Computed values

DFT-r2SCAN predicts that niobium incorporated on the chromium sublattice in CoCrO₄ [#15] (substituted fraction x = 1/6) has a substitutional energy of -1.9 eV.
DFT-r2SCAN predicts that Sc4Ni6SnGe3 [Pm] has a mean Sn–neighbor distance (7 nearest neighbors) of 2.777 Å and a mean Ge–neighbor distance (7 nearest neighbors) of 2.593 Å.
DFT-r2SCAN predicts that phosphorus incorporated on the oxygen sublattice (next to 1 Hf, 2 La and 1 Sr) in HfLa₂O₆Sr [#146] (substituted fraction x = 1/18) has a substitutional energy of 6.4 eV.
DFT-HSE06 predicts that F substituting for O (site 4 of 7) in Y3TaO7 [P-1] (1 in 28) has a computed width of the largest electronic gap close to E_F of 3.422 eV, a computed HOMO-LUMO energy gap ΔE_HL of 1.659 eV, a total spin magnetic moment of the cell of 1 μ_B and a maximum spin magnetic moment on a single atom of 0.199 μ_B.
HSE03 predicts that the (100) GeSc₅Se₅ surface [#12] (11.4 Å thick film) has a density of states within about 0.2 eV of the Fermi energy of 0.298 states/eV per atom.
rVV10 gives I₆Li₂Te [#148] a bulk modulus K of 17 GPa.
DFT-PBEsol predicts that GaAl3As3Bi [R3m] has a V/N of 25 Å^3/atom.
r²SCAN+D3(BJ)+SOC gives the (001) Au₃Bi₂In₂ surface [#12] (17.2 Å thick film) (remark: doubtful: it includes the strain energy of another functional's geometry) a specific surface energy of 0.4 J/m^2.
DFT (LDA) gives chalcopyrite CdSiAs2 [I-42d] a computed band gap of 0.6 eV. Experiment gives it a band gap of 1.55 eV.
mBEEF predicts that a sheet of Hf4ZrS5Se5 [Cm] (1 layer) (remark: doubtful: it includes the strain energy of another functional's geometry) has a formation energy from the elements of -1.6 eV atom⁻¹.
DFT-PBEsol gives the (11-20) surface of Ru2Rh2Co3 [R3m] (3.9 Å film) a magnetic moment of 0.8 Bohr magnetons per atom.
DFT-PBEsol predicts that GaIn₉PbSn [#25] has a mean Pb–neighbor distance (12 nearest neighbors) of 3.374 Å.
DFT-r2SCAN gives neutral antisite zinc on the gold sublattice in Au₂Cu₃Zn₃ [#47] (supercell of 32 atoms) an average displacement of first-nearest-neighbor atoms away from the defect site of -0.039 Å and a maximum atomic displacement in the host lattice of 0.056 Å.
r²SCAN+D3(BJ) predicts that Sb4SSeTe4 [Cm] has an average spacing between neighboring layers of 9.977 Å.
DFT (LDA) predicts that bromine incorporated on the chlorine sublattice in Cl₂H₄O₂V [#12] (substituted fraction x = 1/10) (remark: not the ground state; doubtful: it includes the strain energy of another functional's geometry) has a substitutional energy of 0.4 eV.
r²SCAN+rVV10 predicts that the (110) HgTe₂Zn surface [#122] (11.1 Å thick film) has an E_vac − E_VBM of 5.2 eV.
DFT-PBEsol gives the (110) Mo₈Ta₃ surface [#12] (8.3 Å thick film) a specific surface energy of 3.4 J/m^2.
DFT-HSE06 predicts that Se substituting for P (site 3 of 4) in In5AlP4As2 [Pm] (1 in 16) has a computed width of the largest electronic gap close to E_F of 1.134 eV and a computed HOMO-LUMO energy gap ΔE_HL of 0.000 eV.
DFT (LDA) predicts that a two-dimensional crystal of Cl₆MgV₂ [#12] (number of layers: 1) (remark: not the ground state; doubtful) has a harmonic mean of the directional hole effective masses of 3.613 m0.
DFT-PBEsol predicts that the (010) surface of ScBi2AlO6 [P21/c] (11.2 Å film) has a computed band gap of 2.3 eV.
PET-MAD-S 1.6 (machine-learned potential) predicts that AgMgSn [#216] has a bulk modulus K of 61 GPa.
HSEsol gives HKO [#14] a computed band gap of 5.5 eV.
r²SCAN+D3(BJ)-ATM gives the (010) Cd₂Hg₃S₃Se₂ surface [#44] (6.3 Å thick film) a specific surface energy of 0.4 J/m^2.
DFT-PBEsol gives Hf₄N₇Ti₃ [#160] a density of states within about 0.4 eV of the Fermi energy of 0.352 states/eV per atom.
HSE06+D3(BJ) predicts that tetradymite-type Bi2Te2Se [R-3m] has a computed width of the largest electronic gap close to E_F of 0.491 eV and a computed HOMO-LUMO energy gap ΔE_HL of 0.491 eV. As measured, it has a band gap of 0.28 eV (kawazulite, rhombohedral tetradymite-type, 295 K, infrared transmission).
DFT-HSE06 gives a (10-10) film of Zr3Ir2PdAl3 (about 12 Å thick (on the ordered crystal's own axes)) a work function Φ of 4.0 eV.
DFT-HSE06 predicts that the (010) HgNaSe surface [#12] (8.0 Å thick film) has an E_vac − E_VBM of 5.4 eV.
HISS gives a slab cut parallel to the (100) plane of Al₈Mo₂Nb (around 14 Å in thickness, indices relative to the ordered structure's axes, outermost Al exchanged for Co) a computed band gap of 0.0 eV.
DFT-r2SCAN gives KN₄Rb [#12] a shortest nearest-neighbor distance of 1.163 Å.
DFT-r2SCAN gives the (100) MnPPd surface [#129] (9.1 Å thick film) a density of states within about 0.2 eV of the Fermi energy of 0.377 states/eV per atom, a spin polarization around the Fermi energy of -10.35 % and a maximum spin magnetic moment on a single atom of 3.776 μ_B.
HSEsol gives the (010) AsCuGa₂Se₂ surface [#36] (6.8 Å thick film) a computed band gap of 1.8 eV.
evGW@r²SCAN gives chalcopyrite AlCuTe₂ a computed width of the largest electronic gap close to E_F of 1.958 eV and a computed HOMO-LUMO energy gap ΔE_HL of 1.958 eV. Experimentally, it has a band gap of 2.06 eV.